Within DFT-HSE06, W3Ir5 [Amm2] is found to have a computed bandgap energy of 0.00 eV.
Within r2SCAN+D4, AsBiGa2O8 [Cmmm, #65] is found to have a computed bandgap energy of 0.38 eV.
CaIrO3-type magnesium metagermanate was studied in LAK, where its computed bandgap energy equals 3.98 eV. Measurements on MgGeO3 (Pbca) find an optical gap of 5.68 eV (polycrystal, 295 K, diffuse reflectance).
S5SeSn2Zr [P3m1, #156] (+1.6% biaxial strain in the (0001) plane, other dimensions held) was studied in rVV10, where its computed bandgap energy equals 0.76 eV.